| crystal | symmetry | case | experimental value | method | result |
|---|---|---|---|---|---|
| SrHfO3 | P4/mbm, no. 127 | (110) biaxial strain, ε = -3% | - | DFT (PBE) | strain energy per atom 31.18 meV/atom; average in-plane stress (σ_xx + σ_yy)/2 (tensile > 0) -12.66 GPa |
| wurtzite CdO | P6_3mc, no. 186 | - | CdO (Fm-3m): bulk modulus 150 GPa (powder, high-pressure X-ray diffraction) | MACE-MPA-0+D3(BJ) (machine-learned potential) | bulk modulus 96 GPa |
| GaAlPAs | Pmm2 | +1% biaxial strain in the (001) plane, other dimensions held | - | DFT (PBEsol) | strain energy per atom 2.223 meV/atom; average in-plane stress (σ_xx + σ_yy)/2 (tensile > 0) 1.701 GPa |
| ordered W0.5Mo0.5Te2 | - | 2D sheet | - | DFT (LDA) | electron affinity (EA) 3.8 eV |